Compound	Symmetry	Case	Theory	Remark	Result	experiment
rhombohedral AuNiSeTe	R3m	under 12 GPa	PW91	-	volume 18.0 A^3/atom	-
orthorhombic titanium hafnium niobium oxide TiHf2NbO8	Pmmm	(100) biaxial strain, ε = -1.2%	PBEsol	-	maximum spin magnetic moment on a single atom 0.287 μB; E(ε) − E(0) 4.374 meV/atom; average in-plane normal stress (+ tensile, − compressive) -4.593 GPa	-
trigonal gallium aluminum arsenide Ga2AlAs3	P3m1	(0001) biaxial strain, ε = -2.25%	RPBE+D3(BJ)	-	electron effective mass 0.07 mₑ	-
Ga4TeSe2S	P3m1	-	RPBE+D3	-	volume 26.1 A^3/atom	-
trigonal HfSiC2	P3m1	-	PW91	doubtful: it includes the strain energy of another functional's geometry	formation energy per atom -0.14 eV atom⁻¹	-
tetragonal Hf2GeSiO8	I-4	(001) biaxial strain, ε = +1.6%	PBEsol	-	lattice strain Δd/d0 of the (001) planes -1.296 %	-
orthorhombic SnGeS2	Pmc21	-	GW (G0W0 from PBE)	-	theoretical lowest direct band-gap energy E_dir 1.545 eV	-
hexagonal lanthanum(III) bromide	-	(0001) biaxial strain, ε = +1.2%	PBEsol	-	static dielectric constant κ 9.6	-
tetragonal barium calcium niobium oxide BaCaNb2O6	P4mm	-	PBE	-	formation energy per atom -2.81 eV atom⁻¹	-
orthorhombic tantalum tungsten molybdenum selenide TaWMo2Se8	Pmm2	(010) biaxial strain, ε = +3%	PBE+D3(BJ)	-	unit-cell parameter a 3.418 angstrom; lattice parameter b 12.49 angstrom; c-axis length 5.926 angstrom; density 7.802 g/cc; mean nearest-neighbor separation 2.560 angstrom; minimum distance from Ta to its nearest neighbors 2.584 angstrom	-
hexagonal diplatinum silicide	P63/mmc	-	PBE	-	unit-cell parameter a 4.082 angstrom; c-axis length 6.311 angstrom; density 15.25 g/cc; mean nearest-neighbor separation 2.516 angstrom	Pt2Si (α, ZrH2 type, I4/mmm): density = 15.196 g/cm³ (at 34 at.% Si, X-ray density)
TaNb2N3	Pmn21	+0.8% biaxial strain in the (001) plane	PET-OMAD-S (machine-learned potential)	-	E(ε) − E(0) 2.781 meV/atom; average in-plane normal stress (+ tensile, − compressive) 5.172 GPa	-
trigonal Hf3S2Se3Te	P3m1	(0001) biaxial strain, ε = +2.4%	r2SCAN+D3(BJ)	-	volume 25.9 A^3/atom	-
tetragonal lead hafnium titanium oxide Pb2HfTiO6	P4mm	-	HSE06	-	theoretical lowest direct band-gap energy E_dir 3.963 eV	-
trigonal tin platinum selenide Sn4PtSe10	P-3m1	-	PET-OMAD-S (machine-learned potential)	doubtful: it includes the strain energy of another functional's geometry	formation energy per atom -0.36 eV atom⁻¹	-
Ti2SSe3	-	free-standing 2D crystal	PBEsol	-	mean nearest-neighbor separation 2.469 angstrom; thickness t measured between outermost atomic centres 3.266 angstrom; unit-cell parameter a 3.394 angstrom; lattice parameter b 5.876 angstrom; average distance from the Ti site to its 6 nearest neighbors 2.522 angstrom	-
rhombohedral Ge2SSe	R-3m	-	SevenNet-l3i5 (machine-learned potential)	-	formation energy per atom -0.19 eV atom⁻¹	-
rhombohedral indium gallium aluminum oxide In2GaAlO6	R3	-	PBE0@PBE	-	theoretical lowest direct band-gap energy E_dir 4.353 eV	-
tetragonal silver manganese tin sulfide Ag2MnSnS4	I-42m	(001) plane strained biaxially by +2%, remaining dimensions unchanged	revPBE	-	magnetic moment 0.62 μB per atom	-
hexagonal molybdenum phosphide	P-6m2	(10-10) biaxial strain, ε = -1%	PET-OMAD-S (machine-learned potential)	-	volume 13.9 A^3/atom	unstrained MoP (P-6m2): volume = 14.35 Å³/atom (diffraction)
rhombohedral zinc cadmium tin oxide ZnCdSn2O6	R3	-	PBE	doubtful	hole effective mass mh* harmonically averaged over directions 2.700 mₑ	-
MgCd3Zn2O6	P3m1	-	PBE	without LO-TO splitting	highest optical phonon frequency at Γ 574 cm^-1	-
CoNi2Al	R-3m	-	PBE	-	formation energy per atom -0.13 eV atom⁻¹	-
monoclinic Pt2Ni2SiGe3	Pm	uniaxially strained by +3.6% along [010]	PBE	-	volume 15.2 A^3/atom	-
trigonal indium gallium aluminum nitride InGaAlN3	P3m1	uniaxially strained by +3.6% along [11-20]	SevenNet-l3i5 (machine-learned potential)	-	E(ε) − E(0) 10.01 meV/atom; uniaxial normal stress (compression negative) 6.924 GPa	-
tetragonal MnFe2Ni3 intermetallic	P4/mmm	(001) biaxial strain, ε = -0.8%	LDA	-	unit-cell parameter a 2.373 angstrom; c-axis length 10.74 angstrom; density 9.407 g/cc; mean nearest-neighbor separation 2.373 angstrom; minimum distance from Fe to its nearest neighbors 2.373 angstrom; first-shell Fe bond distance (max.) 2.473 angstrom	-
CsRbZrF6	P-3m1	+0.75% uniaxial strain along [1-100]	PBEsol	-	electron effective mass 3.18 mₑ	-
tetragonal barium zirconium hafnium oxide Ba2ZrHfO6	P4/mmm	cell parameters taken from Ba2ZrTiO6	MS2	-	theoretical energy band gap 3.76 eV	-
lonsdaleite silicon	-	(10-10) biaxial strain, ε = +0.5%	HSE06@PBE	-	theoretical lowest direct band-gap energy E_dir 1.610 eV	unstrained Si (phase not stated): smallest direct gap = 3.4 eV (4 K)
rhombohedral strontium orthotellurate	R-3	-	PBEsol	-	electron effective mass 0.45 mₑ	-
monoclinic Ag3Cu3In2 intermetallic	Pm	-	PET-OMAD-S (machine-learned potential)	-	lowest zone-center optical phonon frequency (negative if imaginary) 58.43 cm^-1	-
rhombohedral GaBNSb	R3m	-	LDA	-	volume 14.8 A^3/atom	-